Computed values

At the r²SCAN level, Cs2U3O8(TeO3)2 (P-1) shows a calculated lowest direct bandgap including spin-orbit interaction of 1.94 eV.

At the r²SCAN level, VCoGa₂ intermetallic (P4/mmm) shows a V-3d N(E_F) per eV per V atom of 0.84, a Co-3d N(E_F) per eV per Co atom of 0.54, a Ga-4s N(E_F) per eV per Ga atom of 0.005 and a Ga-4p N(E_F) per eV per Ga atom of 0.097.

According to r2SCAN+rVV10, C4H14Li2O12P4 (C2/c) has an electron effective mass at 5° from the c axis of 0.55 m_0, a conduction-band effective mass 5° off the bc-plane normal of 0.86 m_0 and an effective mass of electrons along the crystallographic b axis of 0.90 m_0.

At the HSE level, AgSb₂ (silver antimonide) (P2₁/c) shows a calculated energy band gap of 0.79 eV.

At the r²SCAN level, Sr3USc2P6 (C2/m) shows an atomic volume of 23.9 Å^3/atom.

Experiment gives Sr2Ta2O7 (Cmcm) a band gap of 4.6 eV. According to r2SCAN + SOC, Sr₂Ta₂O₇ (strontium tantalum oxide) (Cmc2₁) has a bandgap (r2SCAN, SOC included) of 3.46 eV.

According to r2SCAN+rVV10, Sc₃In₂Te₆ (scandium indium telluride) (C2/m) has a density of states at the Fermi level with spin-orbit coupling of 0.30 per eV per atom.

According to r2SCAN+U, CaNiF₅ (calcium nickel fluoride) (P2₁/c) has a first-neighbor distance r(Ni–F) of 1.78 Å and a first-neighbor distance r(Ca–F) of 2.21 Å.

At the HSE level, cubic double perovskite Sr₂AlTaO₆ shows a calculated minimum direct band gap of 5.23 eV, a bandgap calculated with spin–orbit coupling (SOC) of 5.13 eV and a calculated lowest direct bandgap including spin-orbit interaction of 5.13 eV.

According to r2SCAN+U, Ce₂FeO₅ (cerium iron oxide) (Pnma) has a ⟨q_Bader⟩(Ce) of 2.32 e, a ⟨q_Bader⟩(Fe) of 1.84 e and a ⟨q_Bader⟩(O) of -1.30 e.

According to r2SCAN+rVV10, K2Na2Sn3S8 (C2/c) has a ⟨q_Bader⟩(K) of 0.83 e, a ⟨q_Bader⟩(Na) of 0.86 e, a ⟨q_Bader⟩(Sn) of 1.63 e and a ⟨q_Bader⟩(S) of -1.03 e.

At the r2SCAN+U level, Na₂PbNiF₈ (sodium lead nickel fluoride) (Cmmm) shows a net magnetic moment μ of 0.00 μB per atom.